Computed values

tetragonal CdMnO3 (I4/mcm, tetragonal), on the lattice of CdTiO3 / PBEsol+DMFT / largest lasting moment of a d shell in the paramagnet: 2.997 μB / largest instantaneous moment of a d shell: 3.197 μB
hexagonal La2PdNiPb2 (P-6m2, hexagonal) / PET-OMat-S (machine-learned potential) / shear modulus (Hill average): 20.65 GPa / Young's modulus (Hill average): 56.07 GPa / elastic constant C11: 113.3 GPa / elastic constant C12: 83.95 GPa / elastic constant C13: 48.03 GPa / elastic constant C33: 61.90 GPa
AgAlSTe (C2), C2 order / GGA-PBEsol / energy relative to the I212121 order: 6.302 meV/atom
monoclinic BaSrLaBiO6 (Cm, monoclinic), on the lattice of BaSrLaTaO6 / GGA-PBEsol / onset of strong absorption (10 per μm): 3.013 eV / reflectance at 589 nm: 16.80 % / refractive index at 589 nm: 2.389 / extinction coefficient at 589 nm: 0.000 / refractive index at 193 nm: 3.038 / extinction coefficient at 193 nm: 1.245
ZnRhSi2 (P4/nmm), +3% uniaxial strain along [010] / HSE06 / calculated band gap: 0.00 eV
orthorhombic Mg2AgF5 (Cmcm, orthorhombic), -1% biaxial strain in the (001) plane / GGA-PBEsol / volume: 12.3 Å³/atom
rhombohedral MgMn4S3Se2 (R3m, rhombohedral) / LDA (remark: not the ground state; doubtful: it includes the strain energy of another functional's geometry) / formation energy: -0.34 eV/atom
monoclinic In3GaTa4O16 (C2, monoclinic), on the lattice of In3GaV4O16 / HSEsol / calculated band gap: 5.59 eV
tetragonal Ir3Co (I4/mmm, tetragonal), +1% uniaxial strain along [001] / MACE-MPA-0 (machine-learned potential) / energy relative to the unstrained cell: 1.750 meV/atom / uniaxial stress, positive in tension: 4.111 GPa
monoclinic Co3PdTe8 (C2/m, monoclinic) / PET-OMat-S (machine-learned potential) / formation energy: -0.24 eV/atom
ZrZnPbAl (Pmmm) / HSE06 (remark: doubtful) / mean Fermi velocity: 7.685 10⁵ m/s
monoclinic Ta2Hf5 (C2/m, monoclinic), on the lattice of Ta2Nb5 / mBEEF / density of states within about 0.2 eV of the Fermi level: 1.144 states/eV per atom
hexagonal Cr5Ge3C (P6_3/mcm, hexagonal) / PET-OMat-S (machine-learned potential) / elastic constant C44: 94.58 GPa / Poisson's ratio (Hill average): 0.240 / longitudinal speed of sound in a polycrystal: 6.014 km/s / transverse speed of sound in a polycrystal: 3.519 km/s / elastic Debye temperature: 506.9 K
tetragonal zircon bismuth vanadate (I4_1/amd, tetragonal), -1.2% biaxial strain in the (001) plane / r²SCAN / strain normal to the (001) plane: 0.798 %
rhombohedral Cu6S3Se2Te (R3m, rhombohedral) / MACE-MPA-0 (machine-learned potential) / elastic constant C44: 14.06 GPa / Poisson's ratio (Hill average): 0.388 / longitudinal speed of sound in a polycrystal: 4.051 km/s / transverse speed of sound in a polycrystal: 1.731 km/s / elastic Debye temperature: 214.2 K
open-framework silicon (Si24) (Cmcm, orthorhombic) / LDA / calculated smallest direct gap: 0.496 eV [experiment: smallest direct gap = 1.51 eV (single crystal, optical absorption)]
triclinic C7H7NO3S (P-1, triclinic) / PET-MAD-S 1.6+D3(BJ) (machine-learned potential) / volume: 9.8 Å³/atom [experiment: volume = 10.10 Å³/atom (120 K, diffraction)]
monoclinic Cd5SnS5Se (Pm, monoclinic), on the lattice of Pb5SnS5Se / GGA-PBEsol / calculated smallest direct gap: 0.973 eV
rhombohedral LaPt4AuGa2 (R-3m, rhombohedral) / PET-OMat-S (machine-learned potential) (remark: without LO-TO splitting) / highest zone-center phonon: 207 cm-1
hexagonal FeSi2 (iron disilicide) (P6/mmm, hexagonal) / HISS / volume: 13.7 Å³/atom [experiment: FeSi2 (P4/mmm): volume = 12.88 Å³/atom (diffraction)]
trigonal Nb3Ru2Mo4 (P-3m1, trigonal) / MACE-MPA-0 (machine-learned potential) / lowest optical phonon at the zone centre (negative if imaginary): 99.70 cm⁻¹
LaLuMn2Al6 (Fm-3m) / MACE-MPA-0 (machine-learned potential) / bulk modulus: 88 GPa
CaRuFeGe2 (I-4m2) / GGA-PBEsol / density: 6.713 g/cm³ / mean distance to the nearest neighbour: 2.547 Å / lattice constant a: 4.011 Å / lattice constant c: 10.52 Å / mean distance from the Ru site to its 4 nearest neighbours: 2.402 Å
monoclinic CsCN5O2 (Cc, monoclinic) / AM05 / calculated smallest direct gap: 2.818 eV